First-principles data

With r2SCAN, we obtain for ZnSbF<sub>7</sub> [Imma] a formation enthalpy of -2.51 eV atom⁻¹.
Calculations on Ag<sub>2</sub>SO<sub>4</sub> [Fddd] with LDA yield a density ρ of 5.78 g/cm3. Experiment gives it a density of 5450 kg/m³ (302 K).
With r2SCAN+D3, we obtain for ZnCdTe<sub>2</sub> [R3m] a total magnetic moment per atom of 0.00 Bohr magnetons per atom.
With r2SCAN, we obtain for BaSiN<sub>2</sub> [Cmce] a density ρ of 5.27 g/cm3, a formation energy ΔE<sub>cp</sub> relative to the most competing phases of -133 meV atom⁻¹ and a cohesive energy per atom of 5.44 eV atom⁻¹.
With r2SCAN+rVV10, we obtain for Au<sub>2</sub>Hg<sub>3</sub>S<sub>4</sub> [I222] a shear modulus of 8 GPa and a tensile modulus of 24 GPa.
Calculations on iridarsenite (IrAs<sub>2</sub>) with PBE yield a mean atomic volume of 18.0 Å³ per atom. As measured, it has a volume of 17.34 Å³/atom (diffraction).
Calculations on FeNaF<sub>4</sub> [P2<sub>1</sub>2<sub>1</sub>2] with r2SCAN+U yield a mean atomic volume of 12.5 Å³ per atom. Experiment gives FeNaF4 (P21/c) a volume of 12.99 Å³/atom (diffraction).
With r2SCAN+U, we obtain for CoCsCl<sub>4</sub> [P2<sub>1</sub>/c] a formation enthalpy of -1.24 eV atom⁻¹.
Calculations on Sc<sub>2</sub>O<sub>6</sub>S [P-4] with PBE0 yield a total magnetic moment per atom of 0.00 Bohr magnetons per atom.
Calculations on Rh<sub>2</sub>SrB<sub>2</sub> [I4/mmm] with r2SCAN yield a density ρ of 6.53 g/cm3, a formation energy ΔE<sub>cp</sub> relative to the most competing phases of 32 meV atom⁻¹, a cohesive energy per atom of 5.63 eV atom⁻¹ and a density of states at the Fermi level of 0.13 per eV per atom.
Calculations on Nb<sub>2</sub>NS [P6<sub>3</sub>/mmc] with r2SCAN+rVV10 yield a total magnetic moment per atom of 0.00 Bohr magnetons per atom.
Calculations on L21 InCu<sub>2</sub>Lu with PBE yield a total magnetic moment per atom of 0.00 Bohr magnetons per atom.